Computed values

formula & symmetry & system & functional & remark & result & measured \\
\hline
ordered Hf$_{0.5}$Zr$_{0.5}$Si & P2$_1$/m & (010) slab, 5.7 Å thick film & PBE & - & average nearest-neighbor distance 2.546 Å; film thickness t from the outermost nuclear positions 3.989 Å; shortest interatomic contact 2.417 Å & - \\
defect chalcopyrite CdAl$_2$Te$_4$ & I$\bar{4}$ & - & HSE06 & - & calculated largest spacing between adjacent energy levels near the Fermi level 2.424 eV; calculated energy gap between occupied and unoccupied states 2.424 eV & - \\
fcc cobalt & - & (001) slab, 5.2 Å thick film & revPBE & - & WF 4.31 eV & Co (fcc, Fm-3m): work function 5 eV \\
BaPtSb & P$\bar{6}$m2 & neutral interstitial Sb, supercell of 24 atoms & r2SCAN & - & maximum change in position of a host atom 2.646 Å & - \\
Mg2Zn2SiGeO8 & Imm2 & - & PBEsol & - & average bond length from Ge to its 4 closest atoms 1.780 Å & - \\
SrSe (strontium selenide) & I4/mmm & neutral interstitial H, Sr-rich chemical potentials, 32 atoms per supercell, biaxial ε$_∥$ = +3% in (001) & SevenNet-l3i5 (machine-learned potential) & - & defect formation energy 0.99 eV & - \\
ordered In$_{0.5}$Ga$_{0.5}$N & R$\bar{3}$m & (11$\bar{2}$0) slab, 6.3 Å thick film & PBEsol & - & E$_{surf}$ 1.44 J/m2 & - \\
ordered Mg$_{0.5}$Zn$_{0.5}$Sc$_2$S$_4$ & F$\bar{4}$3m & - & r2SCAN & - & CBM effective mass 0.40 m_e & - \\
α′-Ag$_3$In & Pm$\bar{3}$m & Cd incorporated on the In sublattice, 1 in every 8 substituted & LDA & doubtful: it includes the strain energy of another functional's geometry & ΔE$_{sub}$ -0.09 eV & - \\
Cd3Ag3In2 & Fmmm & - & SevenNet-0 (machine-learned potential) & - & maximum phonon frequency at Γ (simulation cell) 137.4 cm⁻¹; formation energy referenced to the Pm$\bar{3}$m phases of Ag$_3$In and Cd$_3$In -10.64 meV atom⁻¹ & - \\
ordered GaSe$_{0.875}$S$_{0.125}$ & - & neutral Ga on the Se site (site 3 of 3) in a sheet, supercell of 32 atoms & PBE+D3 & doubtful & WF 4.99 eV & - \\
YAgTe2 & P-421m & - & MACE-MPA-0 (machine-learned potential) & - & E$_f$ -0.96 eV/atom & - \\
zinc blende aluminum phosphide & F$\bar{4}$3m & (110) slab, 11.7 Å thick film & LDA & - & conduction band minimum below the vacuum level 4.67 eV & - \\
SnCuO$_2$ & P4mm & 2D sheet, 2-layer slab & vdW-DF-cx & doubtful & DOS near E$_F$ (about ±0.2 eV) 0.401 states/eV per atom & - \\
ordered MgS$_{0.25}$Se$_{0.75}$ & P$\bar{6}$m2 & (11$\bar{2}$0) slab, 8.9 Å thick film & r2SCAN & - & calculated energy band gap 2.92 eV & - \\
InGaZnO$_4$ (IGZO) & R3m & Hg incorporated on the Ga sublattice, 1 in every 4 substituted & HSEsol & doubtful & calculated largest spacing between adjacent energy levels near the Fermi level 0.952 eV & undoped InGaZnO4 (R-3m): band gap 3.5 eV (single crystal) \\
C54-titanium disilicide & - & (001) slab, 10.7 Å thick film & PBEsol & - & WF 3.78 eV & TiSi2 (Fddd): work function 4 eV (approximate mid-value of reported values) \\
SrCdZnAs$_2$ & P3m1 & (11$\bar{2}$0) slab, 6.5 Å thick film & HSE06@PBE & - & conduction band minimum below the vacuum level 3.27 eV & - \\
TaMnIrAl & F-43m & (110) surface, 8.5 Å film & PBE & doubtful & DOS near E$_F$ (about ±0.2 eV) 0.846 states/eV per atom & - \\
SbNiO$_3$ & R3 & - & PBE & - & cell parameter a 5.333 Å; c 14.59 Å & - \\
ZnGa2S4 & I-42m & (101) surface, 4.6 Å film & PET-MAD-S 1.6 (machine-learned potential) & - & E$_{surf}$ 0.62 J/m2 & - \\
HfThSi$_2$O$_8$ & I$\bar{4}$m2 & (100) slab, 6.9 Å thick film & r2SCAN & - & conduction band minimum below the vacuum level 2.72 eV & - \\
Zn$_3$SSe$_2$ & Cmc2$_1$ & (100) slab, 17.6 Å thick film & rSCAN & - & calculated smallest valence-to-conduction band gap at the same k-point 2.516 eV & - \\
Si2CGe & R3m & (11-20) surface, 5.3 Å film & PET-OMat-S (machine-learned potential) & - & E$_{surf}$ 1.20 J/m2 & - \\
beta-antimony tetroxide & C2/c & (001) slab, 6.5 Å thick film & SevenNet-0 (machine-learned potential) & - & E$_{surf}$ 0.86 J/m2 & - \\
Bi$_2$Se$_3$ (bismuth selenide) & Pnma & - & LDA & - & calculated largest spacing between adjacent energy levels near the Fermi level 0.816 eV; calculated energy gap between occupied and unoccupied states 0.816 eV & Bi2Se3 (rhombohedral tetradymite, R-3m): band gap 0.22 eV (10 K, luminescence) \\
CaGaN & P4/nmm & - & PBE & - & DOS near E$_F$ (about ±0.2 eV) 0.146 states/eV per atom & - \\
GeSiCSn & P3m1 & - & SCAN & - & DOS near E$_F$ (about ±0.4 eV) 0.152 states/eV per atom & - \\
tellurium-I & - & neutral interstitial O, supercell of 27 atoms & PBE+D3(BJ) & - & maximum change in position of a host atom 0.418 Å & - \\
TaN & P-62m & (10-11) surface, 9.7 Å film & PBEsol & - & DOS near E$_F$ (about ±0.2 eV) 0.358 states/eV per atom & - \\
CoCrCl$_6$ & - & 2D sheet & LDA & - & valence band maximum below the vacuum level 6.54 eV & - \\
RuPdSi$_2$ & P2$_1$ & (001) slab, 14.2 Å thick film & HSE06 & - & calculated energy band gap 0.00 eV & - \\